DFT results

K4HgCS [R3m, #160] / PBEsol / theoretical min. direct gap 0.401 eV
Sb2Te3, sheet / LDA / theoretical min. direct gap 0.856 eV
PbBi2SnO6 [R3, #146] / PW91 / theoretical min. direct gap 2.305 eV
ordered Ge0.2Sn0.8S0.4Te0.6 [I4mm, #107] / r²SCAN (remark: doubtful: the gap is so narrow that the bands may be crossed or inverted) / theoretical min. direct gap 0.209 eV
rhombohedral BaTiO3 [R3m], +3% biaxial strain in the (0001) plane, other dimensions held / GW (G₀W₀@PBE) / theoretical min. direct gap 4.674 eV; vs expt.: unstrained BaTiO3 (tetragonal, P4mm): smallest direct gap 3.13 eV (single crystal, 298 K, from k^2 extrapolation, optical absorption edge)
LaAlO3 [P3m1] / HSE03 / theoretical min. direct gap 3.910 eV; vs expt.: LaAlO3 (rhombohedral perovskite, R-3c): band gap 5.5 eV (single crystal, 300 K, VUV optical absorption)
ordered In0.8Al0.2P [Imm2, #44], biaxial ε∥ = -2.4%, (100) plane / PBE / theoretical min. direct gap 0.935 eV; vs expt.: In0.8Al0.2P (P63mc): band gap 1.8 eV (nanostructure, 300 K, broad cathodoluminescence peak assigned to the shell)
Rb2CuBiCl6 [P-3m1, #164] / PBE+D3 / theoretical min. direct gap 1.929 eV
BiScAl2O6 [I-42m, #121], under 8 GPa / PBEsol / theoretical min. direct gap 2.690 eV
rock salt sodium iodide, biaxial ε∥ = +2.4%, (001) plane / GLLB-SC / theoretical min. direct gap 6.675 eV; vs expt.: unstrained NaI (Fm-3m): band gap 5.86 eV
Al3PAs2 [I-4m2, #119], under uniaxial strain of +1.5% in the [100] direction / HSE06@PBE / theoretical min. direct gap 2.411 eV
ordered Ge1.5Si1.5N4 [C2, #5], uniaxial ε_[001] = +2.4%, ε⊥ = 0 / HSE03 / theoretical min. direct gap 4.140 eV
CdI2-type tin diselenide / HSE06 / theoretical min. direct gap 1.388 eV; vs expt.: smallest direct gap 1.62 eV (optical measurement)
W2MoSi6 [C222, #21], biaxial ε∥ = +2.4%, (100) plane / r²SCAN (remark: doubtful: the gap is so narrow that the bands may be crossed or inverted) / theoretical min. direct gap 0.557 eV
Zn2SSe [P-4m2], +2% biaxial strain in the (001) plane, other dimensions held / HSE06@PBE / theoretical min. direct gap 2.347 eV
ZnSnO2 [P4/nmm, #129], constrained to the CdSnO2 lattice / PBEsol+D3(BJ) / theoretical min. direct gap 1.863 eV
Cd2Pb3Se2Te3 [Cm, #8], constrained to the Cd2Hg3Se2Te3 lattice / r²SCAN / theoretical min. direct gap 1.099 eV
ordered WS1.25Se0.75 [Cm, #8], 55% unlike-species pairs, Cm ordering / HSE06@PBE / theoretical min. direct gap 1.617 eV
PbSc2SnO6 [R32, #155] / PBEsol / theoretical min. direct gap 1.275 eV
K2AuAs [Cmcm, #63], biaxial ε∥ = -2%, (001) plane / HSE06@PBE / theoretical min. direct gap 1.537 eV
NaPSeTe [R3m] / HSE06@PBE / theoretical min. direct gap 1.486 eV
ordered Cd0.5Zn0.5Se0.5Te0.5 [R3m, #160], (10-10)-plane biaxial strain: -3.6%, cell clamped out of plane / HSE06+D3(BJ)-ATM / theoretical min. direct gap 1.690 eV
HfZr2Si3C6 [P31m, #157] / SCAN / theoretical min. direct gap 1.181 eV
YGa2AlN4 [Pm, #6] / WC / theoretical min. direct gap 2.200 eV